Computed values

Q: What does PBEsol give for rhombohedral ZrZnF6 in R-3?
A: The calculated Eg (direct) is 6.308 eV.

Task: estimate the HSE06+D3(BJ) result for PtS2 in P63mc (on the lattice of SnS2).
Answer: calculated Eg (direct) 1.989 eV

Task: estimate the LDA result for trigonal Pt3TiS6Se2 in P3m1.
Answer: calculated Eg (direct) 0.261 eV

Task: estimate the HSE06 result for monoclinic CdSbP in C2 (+0.5% uniaxial strain along [100]).
Answer: calculated Eg (direct) 1.362 eV, strain-induced change in total energy 0.125 meV atom⁻¹ and uniaxial stress σ (positive in tension) 0.294 GPa

Q: What does CAM-B3LYP give for orthorhombic SnSi3 in Pmmn (-4.5% uniaxial strain along [010])?
A: The calculated Eg (direct) is 3.516 eV.

Task: estimate the optB86b-vdW result for Li2GaBSe4 in I-4.
Answer: calculated Eg (direct) 2.568 eV

Task: estimate the HSE06+D3 result for rhombohedral InSe.
Answer: calculated Eg (direct) 1.219 eV
When InSe (R3m) is measured, the smallest direct gap is 1.35 eV (rhombohedral).

Q: What does HSE06 give for orthorhombic ZnBeS2 in Pmc21?
A: The calculated Eg (direct) is 4.459 eV.

Task: estimate the SCAN+rVV10 result for TlGaSSe in C2/m (+3% uniaxial strain along [100], other dimensions held).
Answer: calculated Eg (direct) 0.991 eV

Q: What does LDA give for monoclinic HgMgS2 in Cm?
A: The calculated Eg (direct) is 0.926 eV.

Q: What does HISS give for zinc blende AlAs (+1.5% biaxial strain in the (110) plane)?
A: The calculated Eg (direct) is 3.020 eV.
Experimentally, unstrained AlAs (F-43m) has a smallest direct gap of 3.1 eV.

Task: estimate the HSE06 result for tetragonal Sn2PtFeNb2 in I-42d (-1.5% biaxial strain in the (100) plane).
Answer: calculated Eg (direct) 1.240 eV, strain-induced change in total energy 8.334 meV atom⁻¹ and avg. in-plane stress (+ = tension) -4.855 GPa

Task: estimate the HSE06 result for monoclinic In2K3I5 in C2/m.
Answer: calculated Eg (direct) 3.166 eV

Q: What does HSE06 give for CaB2ZrS3O3 in P1?
A: The calculated Eg (direct) is 3.466 eV, the Voigt–Reuss–Hill shear modulus is 32.62 GPa, the Hill-averaged Young's modulus is 82.54 GPa, the Poisson's ratio (Voigt–Reuss–Hill average) is 0.265, the polycrystalline longitudinal elastic wave velocity vl is 5.651 km/s and the polycrystalline shear wave velocity is 3.194 km/s.

Q: What does DD-RSH-CAM give for tetragonal AuCs2Br in P4/mmm (on the lattice of Cs2AuCl)?
A: The calculated Eg (direct) is 3.775 eV.

Task: estimate the revM06 result for trigonal YLaO3 in P-3m1 (at 2.5 GPa).
Answer: calculated Eg (direct) 7.290 eV

Task: estimate the evGW@r2SCAN result for tetragonal Mg2GeSiAs4 in I-4.
Answer: calculated Eg (direct) 1.987 eV

Task: estimate the TASK result for tetragonal AlGa3N4 in I-42m.
Answer: calculated Eg (direct) 3.474 eV
As measured, AlGa3N4 (alloy, P63mc) has a band gap of 3.95 eV (film, 106 nm, 300 K, spectroscopic ellipsometry).

Task: estimate the CAM-B3LYP result for tetragonal Zr2La2O5Te2 in I4/mmm (at 6 GPa).
Answer: calculated Eg (direct) 4.176 eV

Q: What does DD-r2SCANH give for cubic PtZrGe in F-43m (at 4.5 GPa)?
A: The calculated Eg (direct) is 2.468 eV.

Task: estimate the HSE06 result for CuGa2AsS2 in I-4m2 (-2% uniaxial strain along [100]).
Answer: calculated Eg (direct) 1.139 eV, strain-induced change in total energy 2.956 meV atom⁻¹ and uniaxial stress σ (positive in tension) -2.350 GPa

Q: What does HSE12 give for SrBi2HfO6 in R3 (at 3 GPa)?
A: The calculated Eg (direct) is 4.657 eV.

Q: What does HSE06+D3(BJ) give for SO2 in P212121?
A: The calculated Eg (direct) is 4.644 eV.

Q: What does HSE06 give for tetragonal Sn2CdCaP4 in I-4?
A: The calculated Eg (direct) is 1.488 eV.

Q: What does r2SCAN+rVV10 give for HfSn2S6 in R-3 (at 0.5 GPa)?
A: The calculated Eg (direct) is 1.322 eV.

Task: estimate the r2SCAN result for orthorhombic Al3BP3As in Pmm2 (+1.5% biaxial strain in the (001) plane).
Answer: calculated Eg (direct) 1.084 eV

Q: What does HSE06 give for tetragonal CuFr5O2Te in P4/mmm?
A: The calculated Eg (direct) is 1.475 eV.

Task: estimate the r2SCAN result for tetragonal CuYOTe in P4/nmm (at 5 GPa).
Answer: calculated Eg (direct) 2.353 eV

Task: estimate the HSE06 result for monoclinic AlGa2SbTe3 in Cm (on the lattice of Ga2AlAsTe3).
Answer: calculated Eg (direct) 0.939 eV

Task: estimate the vdW-DF-cx result for monoclinic Ga2MgSe2Te2 in C2.
Answer: calculated Eg (direct) 1.461 eV

Task: estimate the HSE06 result for NaBaSF in P4/nmm.
Answer: calculated Eg (direct) 4.339 eV

Task: estimate the DD-r2SCANH result for trigonal AlInN2 in P3m1 (-1.6% uniaxial strain along [1-100]).
Answer: calculated Eg (direct) 2.336 eV
Measurements on Al0.5In0.5N (alloy, wurtzite, P63mc) find an optical gap of 2.56 eV (film, sputtered on sapphire, degenerate n-type 10^20-10^21 cm-3, Burstein-Moss shifted).